First-principles data

orthorhombic GaAlO2 (Pna2_1) by r²SCAN => shear modulus 49 GPa, Young's modulus 113 GPa
LiMn2Si2Te6 (P-31c) by r²SCAN => bulk modulus 41 GPa
triclinic MnSiAs2O6 (P-1), compare: mixture by GGA-PBEsol => volume in PBEsol 15.28 Å³ per atom, formation energy in PBEsol -1.731 eV per atom, largest moment on an atom in PBEsol 3.77 μB
Zn2FeRu(P2O7)2 (P-1) by r2SCAN+rVV10 => volume 11.0 Å³ per atom
GaRhO3 (R-3) by r²SCAN => volume 10.2 Å³ per atom
monoclinic KCuHfSe3 (P2_1/m) by HSE => calculated least direct gap 1.40 eV, calculated band gap with spin-orbit coupling 1.34 eV [lab value: band gap = 1.3 eV (powder, diffuse reflectance)]
orthorhombic TiSi2O6 (Pbcn) by r²SCAN => shear modulus 70 GPa, Young's modulus 178 GPa
(311) cubic NiO2 surface (Fd-3m), no spin by r2SCAN+U (remark: may be polar) => surface energy 2.01 J/m²
(10-12) hexagonal Ta5CN4 surface (P-6m2) by r²SCAN => surface energy 2.98 J/m²
tetragonal NiPt (P4/mmm) by r²SCAN => density 16.05 g/cm³, energy above competing phases 33 meV/atom, cohesive energy 5.27 eV/atom, states at Fermi level 0.96 per eV per atom
β-Si3N4 by HSE => calculated least direct gap 6.03 eV, density 3.21 g/cm³, energy above competing phases -511 meV/atom [lab value: density = 3170 kg/m³ (β); Si3N4 (cubic spinel, Fd-3m): band gap = 4.8 eV (powder, soft X-ray absorption and emission spectroscopy)]
orthorhombic SrGeOSe2 (P2_12_12_1) by HSE => calculated least direct gap 3.39 eV [lab value: band gap = 3.16 eV (UV-vis diffuse reflectance)]
BaSi7P10 (P1) by r2SCAN+rVV10 => net magnetic moment 0.00 μB per atom
tetragonal TiAl2Ge (I4/mmm) by r²SCAN => bulk modulus 119 GPa
monoclinic Bi4As3Se (Pm) by r2SCAN+rVV10 => density 8.55 g/cm³, energy above competing phases 58 meV/atom, cohesive energy 2.83 eV/atom, states at Fermi level 0.36 per eV per atom
rhombohedral NiSnO3 (R-3) by r2SCAN+U+rVV10 => calculated band gap 2.40 eV
(0001) rhombohedral In2Zr6C3S6 surface (R-3), slab: large by RPBE => adsorption energy of H by RPBE 0.91 eV
Co8WO4(SO4)7 (Cmm2) by r2SCAN+U => shear modulus 40 GPa, Young's modulus 101 GPa
monoclinic LaMoSbO6 (P2_1/m) by r²SCAN => mean surface energy of the equilibrium shape 0.25 J/m², share of the equilibrium shape on its main form of face 61 %, flatness of the equilibrium shape 3.14, elongation of the equilibrium shape 1.16, sphericity of the equilibrium shape 0.70, formation energy of a 5 nm particle -2.398 eV per atom
PbCu2O2 (C2/c) by GGA-PBEsol => density 8.34 g/cm³, energy above competing phases 2 meV/atom
monoclinic Zr4WC5 (C2/m) by r²SCAN => density 8.17 g/cm³, energy above competing phases 47 meV/atom, cohesive energy 7.67 eV/atom, states at Fermi level 0.25 per eV per atom
cubic Pb7BiTe8 (Fm-3m) by r²SCAN => volume 34.8 Å³ per atom
hexagonal Ta2OsAl3 (P6_3/mmc) by r²SCAN => density 11.44 g/cm³, energy above competing phases -3 meV/atom, cohesive energy 6.27 eV/atom, states at Fermi level 0.55 per eV per atom
Cu2Zn3Ga2 (Ibam), (110) surface, slab: large by r²SCAN => adsorption energy of H by r2SCAN -0.04 eV, adsorption energy of CO by r2SCAN -0.97 eV, adsorption energy of H less that of CO by r2SCAN 0.93 eV
tetragonal RuZn3 (I4/mmm) by r²SCAN => density 9.11 g/cm³, energy above competing phases 61 meV/atom, cohesive energy 2.79 eV/atom, states at Fermi level 0.39 per eV per atom
hexagonal InAlO3 (P6_3/mmc) by derived from a search for surface states (r2SCAN) => share of the crystal's semilocal gap that the face keeps 61 %
(211) cubic Pd6Ga2B surface (Fm-3m) by GGA-PBEsol => work function 4.83 eV
monoclinic KPb2BiSe2S2 (C2/m) by r2SCAN+rVV10 => density 6.51 g/cm³, energy above competing phases 17 meV/atom, cohesive energy 3.45 eV/atom
rhombohedral SrCdO2 (R-3m) by HSE => formation energy -1.88 eV per atom
monoclinic SiO2 (C2/c) by HSE => calculated band gap 7.74 eV [lab value: SiO2 (phase not stated): band gap = 9.0 eV (indirect)]
W5Si3-type Cr5Si3 by r²SCAN => shear modulus 124 GPa, Young's modulus 287 GPa
tetragonal Th4MnFe3Si4 (P-42m) by r²SCAN => shear modulus 51 GPa, Young's modulus 126 GPa